Computed values

Calculations on the (110) face of zinc-blende aluminum monophosphide (space group #216) (t_film = 15.5 Å) with HSE06@PBE yield a calculated lowest direct bandgap of 2.417 eV. In experiments on bulk AlP (zincblende, F-43m), the smallest direct gap is 3.63 eV (4 K, optical). With HSE06@PBE, we obtain for an atomically thin sheet of Bi3SbTe6 (space group #6) (2-layer-thick film) a calculated lowest direct bandgap of 0.929 eV. With PBEsol, we obtain for CsCl-type thallium monoiodide (space group #221) a calculated lowest direct bandgap of 1.766 eV. When TlI (Cmcm) is measured, the band gap is 2.79 eV. With HSE06@PBE, we obtain for the (110) face of SnHfS4 (space group #74) (t_film = 7.7 Å) a calculated lowest direct bandgap of 1.806 eV. Calculations on a sheet of InGaSSe (space group R3m) (2 layers) with HSE06 yield a calculated lowest direct bandgap of 2.080 eV. With HSE03, we obtain for the (10-11) surface of trigonal Te (space group P3121) (9.5 Å film) (remark: doubtful: the step to a band edge, which was taken from another method's bands, may not hold here) a calculated lowest direct bandgap of 0.340 eV. Measurements on bulk Te (hexagonal, P3121) find a band gap of 0.34 eV. Calculations on Zn2CdS2Se (space group #44) with HSE06@PBE yield a calculated lowest direct bandgap of 2.076 eV. With HSE06, we obtain for ordered MgS0.5Te0.5 (space group #156) a calculated lowest direct bandgap of 2.456 eV. Calculations on the (100) face of Al3As2Sb (space group #119) (t_film = 6.3 Å) with HSE06 yield a calculated lowest direct bandgap of 0.923 eV. Calculations on the (10-11) face of AlGaO3 (space group #148) (t_film = 16.3 Å) with HSE06@PBE yield a calculated lowest direct bandgap of 4.329 eV. In experiments on AlGaO3 (alloy, R-3c), the band gap is 6.45 eV (film, XPS energy-loss onset). Calculations on an atomically thin sheet of BiSbSeTe2 (space group #12) (2-layer-thick film) with HSE06@PBE yield a calculated lowest direct bandgap of 0.759 eV. Calculations on the (10-10) face of magnesium telluride (space group #181) (t_film = 6.5 Å) with r2SCAN yield a calculated lowest direct bandgap of 2.761 eV. In the lab, bulk MgTe (F-43m) shows a band gap of 3.6 eV.